{"formula": "LuIn2F9", "sg": "C2/c", "xc": "DFT-r2SCAN", "V/N [Å^3/atom]": 19.2}
{"formula": "GeHgLi2Te4", "sg": "I-4", "xc": "DFT-HSE06", "theoretical minimum direct energy gap [eV]": 1.89}
{"formula": "strontium fluorochloride", "sg": "Pnma", "xc": "DFT-r2SCAN", "static dielectric constant ε0": 10.1, "measured": "SrClF (P4/nmm): static permittivity = 8.2 (in the basal plane)"}
{"formula": "CdCN2", "sg": "R-3m", "xc": "DFT-HSE06", "theoretical band-gap energy [eV]": 3.59}
{"formula": "NH4Ga(HPO3)2", "sg": "P63", "xc": "DFT-r2SCAN", "theoretical band-gap energy [eV]": 5.40}
{"formula": "BaLaAu2Sb2", "sg": "P-6m2", "xc": "DFT-PBEsol", "ρ [g/cm^3]": 9.00, "density of states at the Fermi energy [per eV per atom]": 0.37}
{"formula": "SnI2", "sg": "Pmmn", "xc": "optB86b-vdW", "formation energy [eV atom⁻¹]": -0.48, "measured": "SnI2 (monoclinic, C2/m): formation enthalpy = -144 kJ/mol"}
{"formula": "Ag3Cl4I", "sg": "C2/m", "xc": "r2SCAN+D4", "V/N [Å^3/atom]": 24.0}